Calculated properties

Q: What does PBE+D3(BJ) give for a molybdenum-for-vanadium substitution in SbVS<sub>4</sub> (P-6m2, no. 187) (substitution level 1/4)?
A: The lattice constant a is 3.344 Å, the lattice constant c is 11.80 Å, the mean distance from the doped site to its 6 nearest neighbours is 2.430 Å and the change in volume per atom is -0.857 %.

Task: estimate the r²SCAN result for the (11-20) facet of zirconium titanium indium nitride ZrTiInN (P-6m2, no. 187) (film 8.0 angstroms in thickness).
Answer: density of states within about 0.2 eV of the Fermi level 0.563 states/eV per atom

Q: What does PW91 give for the rutile-type VF<sub>2</sub>(001) surface (film 8.1 angstroms in thickness)?
A: The computed band gap is 0.0 eV.

Task: estimate the r²SCAN result for the fcc Rh(111) surface (film 11.1 angstroms in thickness).
Answer: surface energy 2.2 J/m²

Task: estimate the HSE06@PBE result for the (100) facet of gallium aluminum sulfide GaAlS<sub>3</sub> (C2/m, no. 12) (film 7.6 angstroms in thickness).
Answer: electron affinity 5.1 eV

Task: estimate the GGA-PBE result for N substituting for C (site 3 of 6) in TaSi5C6 (P3m1) (1 in 24).
Answer: lattice constant a 3.128 Å, lattice constant c 15.72 Å, mean distance from the doped site to its 4 nearest neighbours 1.945 Å and change in volume per atom -0.377 %

Task: estimate the GGA-PBE result for a neutral vacant tin site in SnSiO<sub>4</sub> (I4<sub>1</sub>/amd, no. 141) (36-atom simulation cell) (remark: doubtful: the moment doesn't fit the electron count, so bands are partly filled on this k-mesh).
Answer: net spin moment of the cell 1.745 μB and largest spin moment on one atom 0.241 μB

Q: What does GGA-PBEsol give for neutral antisite lead on the tin sublattice in barium lead tin oxide BaPbSn<sub>2</sub>O<sub>6</sub> (Amm2, no. 38) (30-atom simulation cell)?
A: The computed widest gap near the Fermi level is 0.997 eV and the computed gap between filled and empty levels is 0.997 eV.

Task: estimate the LDA result for the (001) surface of MgO (Fm-3m) (6.2 Å film).
Answer: mean distance to the nearest neighbour 2.073 Å, distance between the film's outermost nuclei 4.209 Å and shortest distance between two atoms 2.065 Å

Task: estimate the HSE result for the tetragonal SrTiO<sub>3</sub>(100) surface (I4/mcm, no. 140) (film 11.1 angstroms in thickness).
Answer: computed band gap 4.0 eV
Experiment gives SrTiO3 (perovskite, I4/mcm) a band gap of 3.25 eV (single crystal, 8 K, time-gated photoluminescence).

Task: estimate the r²SCAN result for WHf<sub>3</sub>S<sub>5</sub>Se<sub>3</sub> (Pm, no. 6) (remark: doubtful: it includes the strain energy of another functional's geometry).
Answer: energy of formation -1.2 eV per atom

Q: What does r²SCAN give for the Al<sub>2</sub>GeSiO<sub>7</sub>(010) surface (Cm, no. 8) (film 11.8 angstroms in thickness)?
A: The electron affinity is 3.9 eV.

Q: What does PET-OMat-S (machine-learned potential) give for a neutral Mo vacancy defect (site 1 of 2) in orthorhombic WMo₂ReS₈ (Pmm2) (24-atom cell, from the pure elements) (remark: doubtful: it includes the strain energy of another functional's geometry)?
A: The defect formation energy is 5.9 eV.

Q: What does GGA-PBEsol give for Al substituting for Ni (next to 12 Ni) in CuNi7 (Fm-3m) (1 in 28) (remark: doubtful)?
A: The net spin moment of the cell is 12.34 μB.

Task: estimate the GGA-PBE result for the gallium aluminum nitride GaAl<sub>3</sub>N<sub>4</sub> (Cm, no. 8).
Answer: mean electron mass 0.27 electron masses

Q: What does r2SCAN+D3(BJ) give for an ultrathin sheet of tin zinc oxide Sn<sub>5</sub>ZnO<sub>6</sub> (Pm, no. 6) (thickness 1 layer) (remark: doubtful)?
A: The ionization potential is 5.4 eV.